Computed values

[PET-MAD-S 1.6 (machine-learned potential)] Mg3Sb2 in P-3m1: volume per atom = 26.1 A^3/atom [measured: volume 26.18 Å³/atom (diffraction)]
[DFT-PBE] luzonite AlGa3As4 in P-43m: volume per atom = 23.9 A^3/atom
[LAK] WMoNi2 in Pmm2: volume per atom = 13.5 A^3/atom
[DFT-r2SCAN] MoZrTi2C4 in C2/m, #12: volume per atom = 10.9 A^3/atom
[DFT-PBE] strontium tin oxide in P4/mbm, #127, -1.5% biaxial strain in the (001) plane: volume per atom = 13.5 A^3/atom [measured: unstrained SrSnO3 (Pnma): volume 13.13 Å³/atom (diffraction)]
[MACE-MPA-0 (machine-learned potential)] ScGa3O6 in R3, #146: volume per atom = 10.5 A^3/atom
[MACE-MPA-0 (machine-learned potential)] Cd3HgSTe3 in Ima2: volume per atom = 33.9 A^3/atom
[DFT-PBE] NiCsP3O9 in R3, #146: volume per atom = 16.5 A^3/atom
[PET-OMat-S (machine-learned potential)] moissanite-6H (carborundum): volume per atom = 10.5 A^3/atom [measured: volume 10.36 Å³/atom (6-layer polytype, diffraction)]
[GFN1-xTB (tight binding)] ReMo3S8 in Pmm2, #25, -4.5% biaxial strain in the (010) plane (remark: doubtful: it relaxed to a cell whose proportions differ from the given one's by over 8%): volume per atom = 16.4 A^3/atom
[optB88-vdW] CsCl-type RuTi: volume per atom = 14.6 A^3/atom [measured: volume 14.47 Å³/atom (diffraction)]
[LAK] TlGaBi2 in P4/mmm, -1.6% uniaxial strain along [100]: volume per atom = 33.1 A^3/atom
[SevenNet-l3i5 (machine-learned potential)] Sn2TeS in P4/mmm: volume per atom = 28.8 A^3/atom
[DFT-PBEsol] ZnRu2Sr6O12 in C2/m, #12, +2.4% biaxial strain in the (001) plane: volume per atom = 13.9 A^3/atom
[PET-OMAD-S (machine-learned potential)] palladium monoselenide in P6_3/mmc, #194, +1% uniaxial strain along [0001]: volume per atom = 17.8 A^3/atom [measured: unstrained PdSe (P42/mbc): volume 19.50 Å³/atom (153 K, diffraction)]
[PBE+D3(BJ)] ZrHfSi2O8 in Amm2, #38, at 3 GPa: volume per atom = 10.5 A^3/atom
[DFT-PBEsol] Sb4N5 in I4/m, #87: volume per atom = 14.9 A^3/atom
[PET-OMat-S (machine-learned potential)] TiCaB4C4 in P4/m, #83: volume per atom = 9.4 A^3/atom
[DFT-PBEsol] Nb4TiHf2N7 in Imm2, #44: volume per atom = 10.6 A^3/atom
[DFT-PBE] Ni5Ho8Tm4Sb in Immm, #71: volume per atom = 23.9 A^3/atom
[MACE-MPA-0+D3(BJ) (machine-learned potential)] AlGa2In3Sb6 in Cm, #8, -0.75% biaxial strain in the (001) plane: volume per atom = 31.3 A^3/atom
[DFT-PBEsol] chromium gallium carbide MAX phase: volume per atom = 10.8 A^3/atom
[Stillinger-Weber (force field)] Cd4Se3S in P-43m, #215, +1% biaxial strain in the (001) plane: volume per atom = 27.3 A^3/atom
[DFT-PBE] In2Ga2PSb3 in Amm2, +2.4% biaxial strain in the (001) plane: volume per atom = 31.7 A^3/atom
[PET-OMAD-S (machine-learned potential)] Nb2SrPbO6 in P4/mmm, #123, -2.4% biaxial strain in the (001) plane: volume per atom = 12.7 A^3/atom
[PET-OMAD-S+D3(BJ) (machine-learned potential)] chalcopyrite SnBeAs2 in I-42d, #122, +0.5% uniaxial strain along [110]: volume per atom = 21.2 A^3/atom
[rev-vdW-DF2] WNbSe4 in Cm, #8: volume per atom = 21.0 A^3/atom
[DFT-r2SCAN] MoW3GeSi7 in Cm, #8: volume per atom = 13.6 A^3/atom
[PET-MAD-S 1.6 (machine-learned potential)] Al3N2Sb in P3m1, #156: volume per atom = 15.5 A^3/atom
[MACE-MPA-0 (machine-learned potential)] Al6CoRh3Ru2 in Pmmm, #47, -1% uniaxial strain along [001]: volume per atom = 13.2 A^3/atom
[SevenNet-0 (machine-learned potential)] Co5Ir in C2/m, #12, +0.5% uniaxial strain along [100]: volume per atom = 11.5 A^3/atom
[GFN1-xTB (tight binding)] SnGe in P6_3/mmc, #194: volume per atom = 21.3 A^3/atom